Calculated properties

TiCoSi [Pnma]
functional: PET-OMAD-S (machine-learned potential)
remark: without LO-TO splitting
highest-frequency Γ mode without LO–TO splitting: 450 cm^-1

Cu2CdSiS2Te2 [C2, no. 5], +2% uniaxial strain along [001], other dimensions held
functional: AM05+U
E(ε) − E(0): 2.257 meV per atom
uniaxial normal stress (compression negative): 1.636 GPa

AlB2P3 [P3m1, no. 156]
functional: DFT-PBEsol
remark: without LO-TO splitting
highest-frequency Γ mode without LO–TO splitting: 746 cm^-1

Cr3Si [Fm-3m]
functional: SevenNet-0 (machine-learned potential)
volume per atom: 11.3 Å^3/atom
expt.: Cr3Si (Pm-3n): volume = 11.81 Å³/atom (diffraction)

YS2 [C2/m, no. 12]
functional: DFT-PBEsol
calculated bandgap: 1.69 eV

GaAlSb2 [P2/m]
functional: DFT-r2SCAN
Debye temperature derived from elastic moduli: 271.4 K

La2NiZn [Amm2, no. 38]
functional: WC
mean density of states in a window of roughly ±0.2 eV centred on E_F: 1.038 states/eV per atom
mean Fermi speed: 2.192 10⁵ m/s

AlPN2 [P-4m2, no. 115]
functional: DFT-PBEsol
volume per atom: 10.6 Å^3/atom

Pb3Sn3Se2Te4 [C2/m, no. 12]
functional: DFT-PBEsol
formation energy from the elements: -0.37 eV atom⁻¹

V5Pb [Cmmm, no. 65]
functional: SCAN+rVV10
mean density of states in a window of roughly ±0.2 eV centred on E_F: 0.855 states/eV per atom

Hf2Pt2S2Te5Se [Cm, no. 8]
functional: DFT-PBEsol
Debye temperature derived from elastic moduli: 194.1 K

MgIrGa [I4mm, no. 107]
functional: DFT-r2SCAN
bulk modulus: 124 GPa